Computed values

DFT-PBEsol predicts that WSiGe (P4/mmm, No. 123) (superlattice with a 1 + 1 repeat) has a V/N of 14.2 Å³/atom.

SevenNet-0 (machine-learned potential) gives Zr2Mo (Fmmm, No. 69) a V/N of 20.4 Å³/atom.

DFT (LDA) gives Sn2Ge2SSe3 (Pm, No. 6) (superlattice with a 4 + 4 repeat) a V/N of 23.2 Å³/atom.

DFT-r2SCAN gives TiTaWVC2 (Pm, No. 6) (superlattice with a 1 + 1 repeat) a V/N of 12.5 Å³/atom.

PET-MAD-S 1.6 (machine-learned potential) gives PtPdTe2Se2 (P2, No. 3) (superlattice with a 2 + 2 repeat) a V/N of 23.9 Å³/atom.

In the lab, Li2AgBi (F-43m) shows a volume of 19.10 Å³/atom (diffraction). DFT-PBEsol gives Li2AgBi (F-43m, No. 216) a V/N of 19.1 Å³/atom.

DFT-PBE gives Mg3Sn3S4Se2 (P2/m, No. 10) (superlattice with a 1 + 1 repeat) a V/N of 22.7 Å³/atom.

DFT (LDA) gives SnSi2Ge3 (Imm2) a V/N of 22.5 Å³/atom.

DFT-PBEsol gives Fe2Sb2PS (Pm, No. 6) a V/N of 16.0 Å³/atom.

BLYP+D3(BJ) predicts that In2Al2As2BiSb (Pmm2, No. 25) (superlattice with a 1 + 1 repeat) has a V/N of 29.5 Å³/atom.

PET-OMat-S (machine-learned potential) predicts that AgPb (P4/nmm, No. 129) (superlattice with a 2 + 2 repeat) has a V/N of 24.6 Å³/atom.

DFT-PBE predicts that NaAgAuAs (C2/m, No. 12) (superlattice with a 2 + 2 repeat) has a V/N of 21.0 Å³/atom.

DFT-PBE gives Mn2CuCoGe2 (P-6m2, No. 187) a V/N of 12.9 Å³/atom.

r2SCAN+D3(BJ) gives Mo2W2S4Se3Te (Pm, No. 6) (superlattice with a 2 + 2 repeat) a V/N of 19.8 Å³/atom.

GFN1-xTB (tight binding) gives WSSe (P-6m2, No. 187) a V/N of 17.9 Å³/atom.

PET-OMat-S (machine-learned potential) predicts that PdPtNi2Ge4 (Pm) (1 + 1 superlattice) has a V/N of 15.2 Å³/atom.